UAs2 (P4/nmm)
functional: r²SCAN
lattice constant a: 3.987 Å
lattice constant c: 8.269 Å
experiment: a = 3.95, c = 8.12 Å (Fe2As type, x-ray diffraction)

Ag₂Y (I4/mmm)
functional: rVV10
lattice constant a: 3.762 Å
lattice constant c: 9.309 Å
experiment: a = 3.701, c = 9.201 Å (MoSi2 type)

AgIn₃K₂Se₆ (C2/c)
functional: HSE
lattice constant a: 11.866 Å
lattice constant b: 11.837 Å
lattice constant c: 21.481 Å
cell angle β: 98.23 degrees

B33 PdZr
functional: GGA-PBEsol
lattice constant a: 3.315 Å
lattice constant b: 10.296 Å
lattice constant c: 4.336 Å

Sc₅Sn₃ (P6₃/mcm)
functional: BLYP
lattice constant a: 8.530 Å
lattice constant c: 6.212 Å
experiment: a = 8.35, c = 6.055 Å (diffraction)

ClNa₃O₄W (P4/nmm)
functional: LAK
lattice constant a: 7.409 Å
lattice constant c: 5.264 Å
experiment: a = 7.518, c = 5.36 Å (293 K, diffraction)

Ga₄S₇Sn (Pc)
functional: HSE06+D3
lattice constant a: 7.211 Å
lattice constant b: 6.292 Å
lattice constant c: 12.305 Å
cell angle β: 106.74 degrees
experiment: a = 7.269, b = 6.361, c = 12.408 Å (293 K, X-ray diffraction, on the paper's own axes)

1T-SnSe2 (P-3m1)
functional: GGA-PBEsol
lattice constant a: 3.819 Å
lattice constant c: 6.149 Å
experiment: a = 3.811, c = 6.141 Å (diffraction)

wurtzite CdS (P63mc)
functional: r2SCANh
lattice constant a: 4.159 Å
lattice constant c: 6.752 Å
experiment: a = 4.136, c = 6.713 Å (hexagonal)

Mn2Mo3O8 (P63mc)
functional: rVV10
lattice constant a: 5.868 Å
lattice constant c: 10.176 Å
experiment: a = 5.797 Å (Zn2Mo3O8 type, hexagonal)

AgAsSe2 (R-3m)
functional: vdW-DF3-opt2
lattice constant a: 3.904 Å
lattice constant c: 19.364 Å
experiment: a = 3.915, c = 20.376 Å (diffraction)

dinickel boride (Ni₂B) (I4/mcm)
functional: GGA-PBEsol
lattice constant a: 4.918 Å
lattice constant c: 4.211 Å
experiment: a = 4.989, c = 4.246 Å (CuAl2 type, X-ray powder diffraction)

hcp hafnium metal
functional: r²SCAN
lattice constant a: 3.194 Å
lattice constant c: 5.039 Å
experiment: a = 3.195 Å

marcasite-type ruthenium diphosphide (Pnnm)
functional: HSE
lattice constant a: 5.087 Å
lattice constant b: 5.875 Å
experiment: a = 5.117, b = 5.891, c = 2.871 Å (diffraction, on the paper's own axes)

Cu3Au-type Au₃Pd
functional: r2SCAN0
lattice constant a: 4.060 Å

B2 CuY
functional: r2SCAN+D3
lattice constant a: 3.438 Å
experiment: a = 3.477 Å (300 K)

ordered GaSn₀.₅Ge₀.₅S₃ (Fdd2)
functional: r2SCAN0
lattice constant a: 7.190 Å
lattice constant b: 45.585 Å
lattice constant c: 11.822 Å
experiment: a = 7.229, b = 45.366, c = 11.607 Å (298 K, diffraction, on the paper's own axes)

cubic BaZrO3 (Pm-3m)
functional: GGA-PBEsol
lattice constant a: 4.181 Å
experiment: a = 4.199 Å (cubic perovskite)

cristobalite-like boron orthophosphate
functional: SCAN
lattice constant a: 4.344 Å
lattice constant c: 6.644 Å
experiment: a = 4.338, c = 6.651 Å (tetragonal, hydrothermally grown)

TlGaTe2 (I4/mcm)
functional: LAK
lattice constant a: 8.897 Å
lattice constant c: 7.078 Å
experiment: a = 8.43, c = 6.858 Å (TlSe type, 298 K, X-ray powder diffraction)

AsNb₂Rb₃Se₁₁ (Cc)
functional: HSE06+D3
lattice constant a: 14.802 Å
lattice constant b: 12.898 Å
lattice constant c: 9.840 Å
cell angle β: 100.00 degrees

anglesite (lead sulphate) (Pnma)
functional: r2SCAN0
lattice constant a: 8.438 Å
lattice constant b: 5.405 Å
lattice constant c: 6.964 Å
experiment: a = 8.48 Å (synchrotron powder XRD, on the paper's own axes)

ZrB12 (Fm-3m)
functional: BLYP
lattice constant a: 7.450 Å
experiment: a = 7.408 Å (cubic)

BeI2 (I41/acd)
functional: GGA-PBE
remark: it relaxed far from the starting structure
lattice constant a: 13.233 Å
experiment: a = 12.19, c = 21.325 Å (diffraction)

BaFeSi4O10 (P4/ncc)
functional: revPBE
lattice constant a: 7.630 Å
lattice constant c: 16.693 Å
experiment: a = 7.516, c = 16.077 Å (gillespite)

Ba₂O₈V₂Zn (P2₁/c)
functional: GGA-PBEsol
lattice constant a: 7.863 Å
lattice constant b: 16.038 Å
lattice constant c: 6.134 Å
cell angle β: 90.38 degrees

hashemite (barium chromate(VI))
functional: RPBE
lattice constant a: 9.234 Å
lattice constant b: 5.894 Å
lattice constant c: 7.564 Å
experiment: a = 9.103, b = 5.526, c = 7.337 Å (diffraction, on the paper's own axes)

Ba₂InSbSe₅ (Cmc2₁)
functional: BEEF-vdW
lattice constant a: 4.375 Å
lattice constant b: 19.458 Å
lattice constant c: 13.419 Å
experiment: a = 4.305, b = 18.968, c = 13.034 Å (153 K, diffraction, on the paper's own axes)

CsYHgSe3 (Cmcm)
functional: PBE+D3
lattice constant a: 4.222 Å
lattice constant b: 15.906 Å
lattice constant c: 10.991 Å
experiment: a = 4.223, b = 15.839, c = 10.997 Å (153 K, diffraction, on the paper's own axes)

KO₁₀V₄ (Cmcm)
functional: GGA-PBE
lattice constant a: 3.658 Å
lattice constant b: 11.441 Å
lattice constant c: 20.171 Å
experiment: a = 3.678, b = 11.612, c = 18.633 Å (diffraction, on the paper's own axes)

CuP2 (P21/c)
functional: r2SCAN0
lattice constant a: 5.783 Å
lattice constant b: 4.795 Å
lattice constant c: 7.515 Å
cell angle β: 112.47 degrees
experiment: a = 5.8, b = 4.806, c = 7.526 Å (X-ray diffraction, on the paper's own axes)

C15 Co₂Nb
functional: revPBE
lattice constant a: 6.764 Å
experiment: a = 6.758 Å (C15 Cu2Mg type)